{"formula": "Hg3 Sb4 Sr3", "sg": "I-43d, cubic", "case": "temperature: 300, bands: hse06, carriers: electrons, doping: 19", "xc": "AMSET without the carriers' screening of phonons (r²SCAN's bands fitted to HSE06's, with spin-orbit coupling)", "AMSET-calculated electron mobility μ_e at 300 K [cm²/Vs]": 665, "electron mobility μ_e at 300 K along the second-highest-mobility axis (AMSET) [cm²/Vs]": 665, "Fröhlich scattering fraction for electrons in the impurity-free crystal at 300 K [%]": 98, "polar optical phonon scattering rate of electrons in the pure crystal at 300 K [per ps]": 16.1, "μ_e (n = 10¹⁹ cm⁻³, 300 K, AMSET) [cm²/Vs]": 556, "AMSET n-type conductivity at 300 K for n = 10¹⁹ cm⁻³ [S/cm]": 891}
{"formula": "bismuth tetroxide (BiO2)", "sg": "P4_2/mnm, tetragonal", "case": "(1 1 0) surface", "xc": "r2SCAN", "work function φ [eV]": 5.7}
{"formula": "Ag1 Lu1 P2 S6", "sg": "P-31c, trigonal", "xc": "HSE06+D3", "formation energy from the elements [eV atom⁻¹]": -0.8}
{"formula": "HgNiO2", "sg": "R-3m", "case": "temperature: 300, mass of: Hg, mass: 23.0", "xc": "Boltzmann equation in r²SCAN+U, with Hg's mass set to 23", "remark": "without scattering by spins", "b-axis κ_L at 300 K (r2SCAN+U, phonon BTE, one element's mass altered) [W/mK]": 21.86, "r²SCAN+U Boltzmann transport lattice thermal conductivity κ_lat along c at 300 K with one element assigned a different mass [W/mK]": 28.33}
{"formula": "ferrous fluoride (FeF2)", "sg": "P4_2/mnm, tetragonal", "case": "temperature: 300, grain: 50", "xc": "Boltzmann equation in PET-OMat, on a structure that the potential relaxed and DFT didn't", "mean LTC in 50 nm grains at 300 K from Boltzmann transport calculations using a machine-learned force field [W/mK]": 6.29}
{"formula": "Cs2 Mg3 O16 W4", "sg": "I-42d, tetragonal", "xc": "r²SCAN+U", "mass density [g/cm3]": 4.64, "formation energy with respect to competing phases [meV/atom]": 77}
{"formula": "Mg1 N8 Ti6", "sg": "Fm-3m, cubic", "xc": "r2SCAN", "formation energy from the elements [eV atom⁻¹]": -1.6}
{"formula": "cubic K2Sn2O3 (3 1 0)", "xc": "r2SCAN", "remark": "may be polar", "γ_surf [J/m2]": 0.6}
{"formula": "B2 S3 Si1", "sg": "R-3m, rhombohedral", "xc": "r2SCAN", "magnetic moment per atom [Bohr magnetons per atom]": 0.0}
{"formula": "Ba2 O6 Pb1 Ti1 (0 1 0)", "sg": "Pmc2_1, orthorhombic", "xc": "r2SCAN", "IP [eV]": 6.3}
{"formula": "O6 Pt2 V1", "sg": "C2/m, monoclinic", "case": "temperature: 300, grain: 50", "xc": "r²SCAN+U", "remark": "without scattering by spins", "largest eigenvalue of κ_lat (r2SCAN+U, phonon BTE, T = 300 K) [W/mK]": 11.07, "κ_l,avg (300 K, isotopically pure, BTE, r²SCAN+U) [W/mK]": 8.38, "BTE-calculated LTC along the a axis at 300 K using r2SCAN+U [W/mK]": 9.20, "r2SCAN+U phonon thermal conductivity in the b direction at 300 K from the Boltzmann transport equation [W/mK]": 11.07, "κ_ph ∥ c (300 K, BTE, r2SCAN with Hubbard U) [W/mK]": 4.83}
{"formula": "O8 Sn1 Sr6", "sg": "Fm-3m, cubic", "xc": "HSE06", "atomic volume [Å3/atom]": 17}
{"formula": "tetragonal chromium monoboride (1 1 2)", "sg": "I4_1/amd, tetragonal", "case": "non-spin-polarized", "xc": "PBEsol", "γ_surf [J/m2]": 3.2}
{"formula": "ζ-vanadia", "case": "temperature: 300", "xc": "HSE06", "lattice thermal conductivity along the most conductive direction at 300 K from the Boltzmann transport equation with HSE06 [W/mK]": 6.66, "average isotopically pure lattice thermal conductivity at 300 K (BTE, HSE06) [W/mK]": 4.09, "four-phonon scattering fraction for heat-carrying phonons at 300 K (BTE, HSE06) [%]": 13.6, "cutoff MFP giving half of the total lattice thermal conductivity at 300 K by the BTE with the HSE06 hybrid functional [nm]": 24.5, "lattice thermal conductivity along the a axis at 300 K from the Boltzmann transport equation with HSE06 [W/mK]": 2.38, "lattice contribution to the thermal conductivity along b at 300 K (Boltzmann transport, HSE06 hybrid functional) [W/mK]": 6.66, "experiment": "V2O5 (Pmmn): thermal conductivity = 4.4 W/(m K) (298 K)"}
{"formula": "HP-Bi2O3", "sg": "P31c", "xc": "r²SCANh", "remark": "without LO-TO splitting", "top zone-centre optical mode [cm⁻¹]": 581}
{"formula": "Cs2 Mg1 Te4 Zn2", "sg": "Ibam, orthorhombic", "xc": "r²SCAN with the gap of HSE06, with independent particles", "optical constant k of the film at 248 nm": 1.49, "n (film, λ = 248 nm)": 2.95}
{"formula": "PtGa2V2Te7", "sg": "P63/mmc", "xc": "r²SCAN+D4", "4ph scattering rate Γ_4ph normalised by the total rate for heat-carrying modes at 300 K (BTE with r2SCAN force constants) [%]": 8.0, "MFP below which phonons contribute 50% of κ_lat at 300 K (r²SCAN, BTE) [nm]": 57.8}
{"formula": "Al1 As2 In1", "sg": "Pna2_1, orthorhombic", "xc": "r2SCAN", "r2SCAN electron-phonon coupling constant λ at a doping of 0.1 electrons per atom": 0.80, "logarithmic moment ω_log of the r2SCAN Eliashberg spectral function at a doping level of 0.1 e⁻/atom [meV]": 9.2, "T_c (anisotropic, r2SCAN, 0.1 e⁻/atom doping) [K]": 4.8, "r2SCAN-calculated critical temperature for superconductivity at an electron doping level of 0.1 per atom [K]": 4.6}
{"formula": "beryllium silicon nitride (BeSiN2)", "sg": "P-4m2, tetragonal", "xc": "HSE06", "theoretical electronic band gap [eV]": 4.7}
{"formula": "Ba2 I1 Sb1", "sg": "R-3m, rhombohedral", "xc": "r²SCAN+rVV10", "formation energy from the elements [eV atom⁻¹]": -1.7}
{"formula": "stannite Ag2ZnSiSe4", "sg": "I-42m", "case": "temperature: 600, bands: hse06, carriers: holes, doping: 19", "xc": "perturbation theory (r²SCAN)", "AMSET input high-frequency relative permittivity": 7.2}
{"formula": "LiAu", "sg": "F-43m", "xc": "r²SCAN with independent particles and G0W0's gap, at long wavelengths", "zero-frequency birefringence at the independent-particle level": 0.000, "index of refraction n(λ → ∞) at the independent-particle level": 2.42}
{"formula": "O4 Sr2 Zr1 (0 0 1)", "sg": "Pbca, orthorhombic", "xc": "r2SCAN", "γ_surf [J/m2]": 0.8}
{"formula": "Pa1 Rh2 Y2", "sg": "C2/c, monoclinic", "xc": "PBEsol", "G [GPa]": 34, "modulus of elasticity in tension [GPa]": 90}
{"formula": "Al1 F12 Mn2 Na5", "sg": "P-1, triclinic", "xc": "a learned potential, harmonic, on a structure that the potential relaxed and DFT didn't", "lowest zone-center optical phonon frequency (MLIP, imaginary shown as negative) [cm⁻¹]": 41, "ML-potential frequency of the top Gamma-point phonon excluding the LO shift [cm⁻¹]": 625, "phonon ω_min over cell-doubling q (ML potential, < 0 if imaginary) [cm⁻¹]": 48, "largest imaginary phonon frequency from a machine-learning potential (given as negative, 0 if none) [cm⁻¹]": 0, "MLIP maximum phonon frequency [cm⁻¹]": 674, "average vibrational frequency calculated with a machine-learned force field [cm⁻¹]": 262}
{"formula": "Rb3Ba2ReO4(AsO4)2", "sg": "I41/acd", "xc": "r²SCAN0", "formation energy from the elements [eV atom⁻¹]": -2.1}
{"formula": "alpha-magnesium orthosilicate", "xc": "Boltzmann equation in r²SCAN", "Wigner coherence term as a fraction of the total lattice thermal conductivity at 300 K (r2SCAN, Boltzmann transport) [%]": 5.00, "average relative linewidth ⟨Γ/ω⟩ at 300 K from the r2SCAN phonon Boltzmann equation [%]": 1.20}
{"formula": "C7 Zr1", "sg": "P-43m, cubic", "xc": "r2SCAN", "magnetic moment per atom [Bohr magnetons per atom]": 0.0}
{"formula": "Bi4 Nd4 O6 Sr2 Te1 Y2", "sg": "I4mm, tetragonal", "xc": "r2SCAN", "lowest principal plasma energy [eV]": 0.01, "middle principal plasma frequency normalised by the highest": 1, "fraction of incident solar radiation absorbed by a flat surface [%]": 50, "light transmittance τ_v of a layer of thickness 10 nm under daylight illumination [%]": 87, "negative of the ratio of the real to the imaginary part of the permittivity at 633 nm": 0.00, "spectral reflectance at 633 nm [%]": 46}
{"formula": "Ag4 Sb2 Sr1", "sg": "R-3m, rhombohedral", "xc": "r²SCAN+rVV10", "atomic volume [Å3/atom]": 23, "experiment": "volume = 23.19 Å³/atom (295 K, diffraction)"}
{"formula": "PdBe2", "sg": "Fd-3m", "xc": "PBEsol", "bulk modulus B [GPa]": 174}
{"formula": "Fe1 K1 O4 Pt1", "sg": "P-1, triclinic", "xc": "r²SCAN+U", "remark": "without scattering by spins", "BTE-calculated LTC along the a axis at 300 K using r2SCAN+U [W/mK]": 9.79, "r2SCAN+U phonon thermal conductivity in the b direction at 300 K from the Boltzmann transport equation [W/mK]": 7.57, "κ_ph ∥ c (300 K, BTE, r2SCAN with Hubbard U) [W/mK]": 2.82, "largest eigenvalue of κ_lat (r2SCAN+U, phonon BTE, T = 300 K) [W/mK]": 9.81, "κ_l,avg (300 K, isotopically pure, BTE, r²SCAN+U) [W/mK]": 6.60}